First-principles data

Task: estimate the r²SCAN result for PbPd2Li(110) surface (#225).
Answer: workfunction 4.03 eV

Task: estimate the LDA result for Ir2OsB2 (#139).
Answer: magnetic moment 0.00 Bohr magnetons per atom

Task: estimate the r²SCAN result for orthorhombic perovskite scandium orthoaluminate.
Answer: crystallographic density D_x 4.29 g/cc, decomposition energy ΔE_d (compound minus competing phases) 14 meV/atom and cohesive energy 6.80 eV/atom
Experimentally, ScAlO3 (Pnma) has a density of 4.28 g/cm³ (perovskite).

Q: What does r2SCAN+rVV10 give for the (001) surface of ZnMo2S7 (P-421m)?
A: The surface energy γ is 0.11 J/m^2.

Q: What does PBE give for Ba2As (#164)?
A: The magnetic moment is 0.00 Bohr magnetons per atom.

Q: What does r²SCAN give for LaPdSb2 (P4/nmm)?
A: The heat of formation is -0.98 eV/atom.

Task: estimate the VASP (PBEsol) result for 4H-SiC, doped with 10^20.2 cm⁻³ Al, grown at 1600 °C with anion share 1.
Answer: log₁₀ of the valence-band hole concentration in cm⁻³ 19.77, log10 of the compensating charge concentration in cm⁻³ 16.05 and supersaturation in energy terms 0.0584 eV

Task: estimate the r²SCAN result for Sn2SrS3 (#164).
Answer: heat of formation -1.04 eV/atom

Q: What does r2SCAN+rVV10 give for Rb2ZrO3 (rubidium metazirconate) (#12)?
A: The volume is 16.8 A^3/atom.

Task: estimate the r²SCAN result for TaMg2Ag3O6 (#12).
Answer: magnetic moment 0.00 Bohr magnetons per atom

Q: What does r²SCAN give for LaNbO4 (lanthanum orthoniobate) (#141)?
A: The volume is 16.5 A^3/atom.
In the lab, LaNbO4 (C2/c) shows a volume of 13.95 Å³/atom (diffraction).

Q: What does r²SCAN give for SnAuCa(100) surface (#216)?
A: The surface energy γ is 0.79 J/m^2.

Q: What does rev-vdW-DF2 give for Ti3Sr4GeO12 (#229)?
A: The magnetic moment is 0.00 Bohr magnetons per atom.

Q: What does r2SCAN+D4 give for ThTeF2 (#11)?
A: The volume is 20.8 A^3/atom.

Q: What does VASP (PBEsol with hybrid band edges) give for lithium-doped CuBr with a dopant concentration of 10^19.4 cm⁻³, annealed at 200 °C after growth at 212 °C, an anion share of 1 and a hydrogen partial pressure of 10^−3 bar (remark: hydrogen from H2 or its compound with the anion, whichever gives it the lower chemical potential; a lower limit)?
A: The log10 concentration at the solubility limit (at./cm³) is 21.50.

Q: What does HSE06 give for ZnPoO3 (#161)?
A: The calculated E_g^dir is 4.46 eV.